Simulation summary

Compound	Symmetry	System	observed	Theory	Remark	Average volume per atom [A^3/atom]
Ga3P2As	Imm2	-	-	GFN1-xTB (tight binding)	-	22.9
Al2Ni	Fm-3m	-	-	MACE-MPA-0 (machine-learned potential)	-	15.2
Ruddlesden-Popper Ba2ZrO4	I4/mmm	-	volume 17.16 Å³/atom (diffraction)	optB88-vdW	-	17.4
Sn2S3Te	P3m1	-	-	PBE+D3(BJ)	-	24.4
cubic perovskite BaZrO3	-	+0.8% biaxial strain in the (110) plane	unstrained BaZrO3 (Pm-3m): volume 14.73 Å³/atom (diffraction)	CHGNet 0.3.0 (machine-learned potential)	-	15.5
diamond cubic Sn	-	-	volume 34.19 Å³/atom (diffraction)	GFN1-xTB (tight binding)	-	34.4
orthorhombic BaTiO3	-	-	volume 12.85 Å³/atom (diffraction)	rigid-ion Morse (force field)	doubtful	12.8
ZrNbTi2O8	C222	-	-	GGA-PBE	-	12.9
TaNbCN	Pmm2	+2.4% biaxial strain in the (010) plane	-	GGA-PBE	-	11.7
Ag3CuAl8	C222	-	-	EAM (force field)	-	17.8
cuprite (Cu2O)	-	+0.75% uniaxial strain along [001]	unstrained Cu2O (Pn-3m): volume 12.96 Å³/atom (diffraction)	rigid-ion Morse (force field)	-	13.0
Pr3Fe6Ge2	Im-3m	-	-	GGA-PBE	-	17.2